Q: What does PBE+D3(BJ) give for monoclinic V2W2S5Te3 [Cm, no. 8] ((100) biaxial strain, ε = -1.2%)?
A: The average volume per atom is 19.0 Å³ per atom.

Q: What does DFT-PBEsol give for cubic SFMO [Fm-3m, no. 225]?
A: The average volume per atom is 12.1 Å³ per atom.
Measurements on Sr2FeMoO6 (I4/mmm) find a volume of 12.28 Å³/atom (diffraction).

Q: What does DFT-PBE give for orthorhombic MnSmP [Cmcm, no. 63]?
A: The average volume per atom is 19.2 Å³ per atom.

Q: What does DFT-r2SCAN give for Y2Sc3N5 [R-3m]?
A: The calculated VBM–CBM gap is 0.37 eV.